Computed values

crystal & symmetry & expt. & theory & V/N [Å³/atom] \\
\hline
VRhPd2 & P4/mmm & - & r2SCAN & 14.2 \\
GdAuGa & Imm2, no. 44 & - & r2SCAN & 21.0 \\
Tl4SiS4 & Cc, no. 9 & - & PBE & 30.3 \\
Cu4TiSe4 & P-42m, no. 111 & - & r2SCAN & 20.4 \\
stannite-type copper manganese tin selenide & - & - & r²SCAN+rVV10 & 23.3 \\
Sr2NiTeO6 & I4/m, no. 87 & Sr2NiTeO6 (C2/m): volume = 12.34 Å³/atom (diffraction) & r2SCAN & 12.3 \\
Cs2CdPtCl6 & I4/mmm, no. 139 & - & r2SCAN & 30.0 \\
Au2TiAl & Fm-3m, no. 225 & - & r2SCAN & 16.5 \\
LuTa3B8 & P6/mmm, no. 191 & - & r2SCAN & 9.4 \\
L12 FePd3 & - & - & r2SCAN & 14.4 \\
Li2AuSn2 & I41/amd, no. 141 & - & r2SCAN & 20.7 \\
WFe2Be & Fm-3m, no. 225 & - & PBE & 11.3 \\